1. C11b Cr2Al in I4/mmm, at 2 GPa: HSEsol calculated band gap 0.00 eV
2. TiVGe in I4/mmm, +4.5% shear strain between [100] and [001]: r2SCAN meta-GGA calculated band gap 0.00 eV
3. CrMo2O8 in P-3m1, No. 164, at the lattice parameters of WMo2O8: rev-vdW-DF2 calculated band gap 0.00 eV
4. Ir3AgCu2Al2 in Pmmm, No. 47: rMGGAC calculated band gap 0.00 eV
5. CrSBr in C2/m, No. 12: rVV10 calculated band gap 0.70 eV [measured: CrSBr (Pmmn): optical gap = 1.37 eV (20 K, exciton resonance from polarised reflectance)]
6. C12H14Cl2N2O8 in P-1, No. 2: HSE06+D3 calculated band gap 4.75 eV
7. Ag2CoSnS4 in I-42m: DFT (PBEsol) calculated band gap 0.00 eV
8. Ag3Pd5 in Imm2, No. 44: r²SCAN+D3(BJ) calculated band gap 0.00 eV
9. Ag5Au2 in I4/mmm, No. 139, biaxial ε∥ = -1%, (100) plane: HSE06 hybrid DFT calculated band gap 0.00 eV
10. C7H6N4Se in P-1, No. 2: HSE06+D3(BJ) calculated band gap 2.64 eV
11. In2GaAlP4 in R3m, +1.6% biaxial strain in the (0001) plane, other dimensions held: DFT (PBEsol) calculated band gap 0.70 eV [measured: unstrained Al0.25Ga0.25In0.5P (alloy, F-43m): band gap = 2.25 eV (disordered alloy, at direct-indirect crossover composition)]
12. In2B2PAs3 in Cm, No. 8: HSE06 hybrid DFT calculated band gap 0.45 eV
13. TiTcPdAl in F-43m, No. 216: sX-LDA calculated band gap 0.00 eV
14. L12 VRh3, biaxial ε∥ = +0.8%, (111) plane: HSE06 hybrid DFT calculated band gap 0.00 eV
15. Rb2SrCdSb2 in P-4m2, No. 115: DD-PBE0 calculated band gap 1.19 eV
16. WMn2B4 in Immm, No. 71: r2SCAN meta-GGA calculated band gap 0.00 eV
17. La2Li3AlGe4 in P-4m2, No. 115: HSE06 hybrid DFT calculated band gap 0.00 eV
18. RhCu7 in Fm-3m, No. 225: GAM calculated band gap 0.00 eV
19. Hf3Si2 in P4/mbm, No. 127: r²SCAN+SOC calculated band gap 0.00 eV
20. Cd2Hg2STe3 in P3m1, No. 156, biaxial ε∥ = +0.5%, (0001) plane: DFT (PBEsol) calculated band gap 0.00 eV
21. CaZnSi in P6_3/mmc, No. 194, biaxial ε∥ = -1.5%, (0001) plane: DFT (PBEsol) calculated band gap 0.00 eV
22. RaN2 in C2/c, No. 15, biaxial ε∥ = -1.5%, (010) plane: HSE06 hybrid DFT calculated band gap 0.00 eV
23. Al5PtNi2 in I4/mmm, No. 139: HISS calculated band gap 0.00 eV
24. Ga2Te2ClBr in Cm, No. 8, at the lattice parameters of Al2Te2ClBr: r²SCAN+rVV10+SOC calculated band gap 1.18 eV
25. Ta4Nb3W in P4/mmm, No. 123: r²SCAN-L calculated band gap 0.00 eV
26. Sr2Ca2AsBiO in I4mm, No. 107, (110) biaxial strain, ε∥ = +3%, ε⊥ = 0: HSE06 hybrid DFT calculated band gap 1.64 eV
27. InSb in Cmcm, No. 63, sheared by +1.5% between the [010] and [100] axes: r2SCAN meta-GGA calculated band gap 0.00 eV [measured: unstrained InSb (sphalerite, F-43m): band gap = 0.18 eV (at Γ)]
28. TiSnPtSe6 in P3m1, No. 156, -1% uniaxial deformation along [1-100]: r²SCAN+rVV10 calculated band gap 0.00 eV
29. CaLaAg in I4mm, No. 107: HSE06 hybrid DFT calculated band gap 0.00 eV
30. PbHgSSe in P3m1: HSEsol calculated band gap 1.06 eV
31. TaNbRh6 in P4/mmm, No. 123, (001) biaxial strain, ε∥ = -4.5%, ε⊥ = 0: DFT (PBEsol) calculated band gap 0.00 eV
32. Ta2IrAl3 in P6_3/mmc, No. 194: HSE12s calculated band gap 0.00 eV